GGA-PBE gives hexagonal Al4SbPS3 (P-6m2, No. 187) (P = 8 GPa) a calculated band gap Eg of 0.00 eV.
GGA-PBE gives a 2D sheet of WMoSe4 (with the lattice vectors of WMoS4) a calculated band gap Eg of 1.35 eV.
PBE0 gives 3R-CuInO2 a calculated band gap Eg of 2.25 eV.
GGA-PBEsol predicts that zinc-blende TiC (F-43m, No. 216) has a calculated band gap Eg of 0.35 eV.
PW91 predicts that trigonal In2PAs (P3m1, No. 156) (remark: doubtful: the gap is so narrow that the bands may be crossed or inverted) has a calculated band gap Eg of 0.10 eV.
LDA predicts that CrSe2 (P-3m1) (+0.75% biaxial strain in the (0001) plane) has a calculated band gap Eg of 0.00 eV. Measurements on CrSe2 (1H (trigonal prismatic) monolayer, P63/mmc) find a band gap of 0.75 eV (monolayer, film, nanostructure, scanning tunneling spectroscopy).
HSE06@PBE predicts that orthorhombic perovskite BaZrS3 (+2% equibiaxial strain in (100)) has a calculated band gap Eg of 1.70 eV. Measurements on unstrained BaZrS3 (Pnma) find a band gap of 1.88 eV (powder, diffuse reflectance).
GGA-PBEsol gives monoclinic Sn3Pb4Si3 (Cm, No. 8) a calculated band gap Eg of 0.00 eV.
LDA gives hexagonal W2SSe3 (P-6m2, No. 187) (-1% strain applied along the [11-20] axis) a calculated band gap Eg of 0.46 eV.
GGA-PBEsol gives rhombohedral Co4GeSi3 (R3, No. 146) (+1% strain applied along the [0001] axis) a calculated band gap Eg of 0.00 eV.
B3LYP gives tetragonal In3NAs2 (I-4m2, No. 119) a calculated band gap Eg of 0.00 eV.
HSEsol predicts that BaSrHf2O6 (R3m) has a calculated band gap Eg of 5.14 eV.
PW91 gives Sr2Ti2O3Se3 (Cmmm) a calculated band gap Eg of 0.00 eV.
GGA-PBEsol gives hexagonal Ni6BSi2 (P-62m, No. 189) (-0.8% equibiaxial strain in (10-10)) a calculated band gap Eg of 0.00 eV.
revPBE gives cubic VN (with the lattice vectors of TiN) a calculated band gap Eg of 0.00 eV. As measured, unstrained VN (NaCl type, Fm-3m) has a band gap of 0 eV (a metal, no gap).
r2SCAN+rVV10 predicts that orthorhombic Al4P3As (Amm2, No. 38) has a calculated band gap Eg of 1.56 eV.
GW (G0W0@PBEsol) predicts that trigonal HfSnSSe3 (P3m1, No. 156) has a calculated band gap Eg of 0.86 eV.
r²SCAN gives cubic VC ((001) in-plane biaxial strain of +2%, no out-of-plane cell relaxation) a calculated band gap Eg of 0.00 eV. Experiment gives unstrained VC (NaCl type, Fm-3m) a band gap of 0 eV (a metal, no gap).
WC gives tetragonal SnSi3 (P-4m2, No. 115) (+2.4% shear, axes [001] and [100]) a calculated band gap Eg of 0.18 eV.
RPBE predicts that tetragonal CdSnS2 (P4mm, No. 99) (P = 0.5 GPa) has a calculated band gap Eg of 0.00 eV.
rSCAN gives TaW3Mo2 (Cm) a calculated band gap Eg of 0.00 eV.
GGA-PBEsol gives monoclinic InGa3PAs3 (Pm, No. 6) (-0.75% strain applied along the [010] axis) (remark: doubtful: the gap is so narrow that the bands may be crossed or inverted) a calculated band gap Eg of 0.12 eV.
HSE06@PBE predicts that monoclinic Sn3GeO8 (P2, No. 3) has a calculated band gap Eg of 3.03 eV.
LDA gives cubic TlCl (Fm-3m, No. 225) (+0.75% shear, axes [110] and [001]) a calculated band gap Eg of 2.27 eV. As measured, unstrained TlCl (CsCl structure, Pm-3m) has a band gap of 3.25 eV (4.2 K, indirect, X6+ to R6-).